Calculated properties

r²SCAN, intrinsic part, bands filled at 300 K gives TaIr [Pmma, #51] a collinear spin Hall conductivity from r2SCAN with spins parallel to the spin current of 155 ħ/e S/cm and a σ<sub>SH</sub> (r2SCAN) of 126 ħ/e S/cm.
DFT (r2SCAN) predicts that Zr<sub>4</sub>AlN<sub>2</sub> [P6<sub>3</sub>/mmc, #194] (remark: the magnetic order is undecided) has a highest magnetic moment on any atom of 0.11 μ_B, a magnitude of the spin polarization at the Fermi level of 2 % and an energy gain of the FM state over the most stable alternative spin configuration of 3 meV per magnetic atom.
r²SCAN+rVV10 predicts that Pd<sub>2</sub>Se<sub>3</sub> [Pmmn, #59] has a net spin moment of 0.0 Bohr magnetons per atom.
DFT (r2SCAN) predicts that the Nb<sub>3</sub>Mo<sub>13</sub> (11-20) surface [R-3m, #166] has an E<sub>surf</sub> of 3.0 J m-2.
DFT (r2SCAN) predicts that the BaMg<sub>5</sub>Al<sub>2</sub> (110) surface [Immm, #71] has a workfunction of 2.9 eV.
DFT (r2SCAN) gives Mg2SiSe4 [Pnma] a LTC in the direction of easiest heat flow at 300 K from the phonon Boltzmann equation at the r2SCAN level of 3.96 W m-1 K-1.
DFT (r2SCAN) gives the Sc<sub>4</sub>CoNi<sub>2</sub> (001) surface [I4/mmm, #139] an E<sub>surf</sub> of 1.0 J m-2.
DFT (r2SCAN) predicts that Ca2BN [C2/m] has a formation energy of -0.8 eV/atom.
hybrid DFT (HSE06) predicts that xenotime ErPO<sub>4</sub> (remark: 4f levels left out) has a theoretical minimum direct energy gap of 8.09 eV.
r²SCAN+rVV10 predicts that Ga4GeSb2Se [I-42m] has a LTC in the direction of easiest heat flow at 300 K from the phonon Boltzmann equation at the r2SCAN level of 10.20 W m-1 K-1.
DFT (r2SCAN) gives the TiGaAl<sub>2</sub> (101) surface [I4/mmm, #139] an E<sub>surf</sub> of 1.7 J m-2.
DFT (r2SCAN) gives RuSn [P213] an incompressibility of 169 GPa.
r²SCAN+rVV10 predicts that the K<sub>2</sub>TeSe<sub>3</sub> (001) surface [P2<sub>1</sub>/c, #14] has an E<sub>surf</sub> of 0.2 J m-2.
anisotropic Eliashberg theory in r²SCAN predicts that Nd<sub>2</sub>BC [C2/m, #12] has a Tc within anisotropic Migdal-Eliashberg theory at the r2SCAN level of 1.4 K.
r²SCAN+rVV10 predicts that the Pd<sub>3</sub>AgBi (011) surface [P2<sub>1</sub>/m, #11] has an E<sub>surf</sub> of 1.3 J m-2.
DFT (r2SCAN) predicts that Er<sub>3</sub>RuC<sub>4</sub> [Immm, #71] has a modulus of rigidity of 95 GPa and a Young's modulus E of 241 GPa.
DFT (r2SCAN) predicts that Zr<sub>3</sub>TiO<sub>8</sub> [P-43m, #215] has a net spin moment of 0.0 Bohr magnetons per atom.
G₀W₀@r²SCAN (with r²SCAN's spin-orbit coupling added) gives SrZn<sub>2</sub>O<sub>3</sub> [Immm, #71] a theoretical smallest direct gap from G0W0 with spin-orbit coupling of 4.08 eV.
hybrid DFT (HSE06) gives BaIn2P2 [P63/mmc] a theoretical E<sub>gap</sub> of 0.8 eV.
r²SCAN+rVV10 gives the Ag<sub>2</sub>SnTe<sub>2</sub>Se (100) surface [Cmc2<sub>1</sub>, #36] an E<sub>surf</sub> of 0.2 J m-2.
DFT (PBEsol) gives AlNb<sub>3</sub>N<sub>4</sub> [Pm-3m, #221] an atomic volume of 10 Å3/atom.
r²SCAN+rVV10 predicts that AsSe<sub>2</sub> [P2<sub>1</sub>, #4] has a BTE-calculated LTC along the a axis at 300 K using r2SCAN of 1.10 W m-1 K-1, a lattice thermal conductivity along the b axis at 300 K (BTE, r2SCAN) of 0.73 W m-1 K-1, a c-axis lattice thermal conductivity at 300 K from the Boltzmann transport equation with r2SCAN of 1.22 W m-1 K-1, a cutoff MFP giving half of the total lattice thermal conductivity at 300 K by the BTE with the r2SCAN meta-GGA of 24.0 nm, a Tr(κ<sub>L</sub>)/3 of the isotopically pure material at 300 K (BTE, r2SCAN functional) of 1.06 W m-1 K-1 and a 4ph scattering rate Γ<sub>4ph</sub> normalised by the total rate for heat-carrying modes at 300 K (BTE with r2SCAN force constants) of 6.9 %.
HSE06 with independent particles, at long wavelengths predicts that wurtzite ZnTe [P63mc] has a HSE06 independent-particle birefringence in the long-wavelength limit of 0.026 and a HSE06 independent-particle refractive index in the long-wavelength limit of 2.63. In experiments on ZnTe (F-43m), the refractive index is 2.98 (visible).
r²SCANh predicts that CaMg<sub>3</sub>SiN<sub>4</sub> [I4<sub>1</sub>/a, #88] has an atomic volume of 12 Å3/atom. Experiment gives it a volume of 12.18 Å³/atom (293 K, diffraction).
DFT (r2SCAN) gives Ni3InN [Pm-3m] an atomic volume of 11 Å3/atom.
r²SCAN+rVV10 predicts that CdBe<sub>4</sub>Te<sub>5</sub> [I-4, #82] has a net spin moment of 0.0 Bohr magnetons per atom.
hybrid DFT (HSE06) predicts that monoclinic Cu2SiS3 [Cc] has a theoretical E<sub>gap</sub> of 2.5 eV. In experiments on it, the band gap is 2.56 eV (powder).
DFT (r2SCAN) gives α-BeSO<sub>4</sub> a theoretical minimum direct energy gap of 8.10 eV.
DFT (PBEsol) gives Zr<sub>2</sub>As<sub>3</sub>Se [P4mm, #99] an incompressibility of 120 GPa.
Boltzmann equation in r²SCAN predicts that Tm<sub>6</sub>MnGe<sub>2</sub>S<sub>14</sub> [P3, #143] has an off-diagonal share of the lattice thermal conductivity at 300 K from r2SCAN Boltzmann transport of 11.76 % and a mean fractional phonon linewidth ⟨Γ/ω⟩ at T = 300 K from r²SCAN of 2.2 %.
the RPA on formation and cohesion (on r²SCAN's orbitals) predicts that Sc<sub>2</sub>AsSe [P6<sub>3</sub>/mmc, #194] has a cohesive energy E<sub>coh</sub> from ACFDT-RPA of 4.94 eV/atom.
r²SCAN+rVV10 gives Sr<sub>2</sub>Cu<sub>2</sub>CoO<sub>2</sub>Se<sub>2</sub> [I4/mmm, #139] an incompressibility of 87 GPa.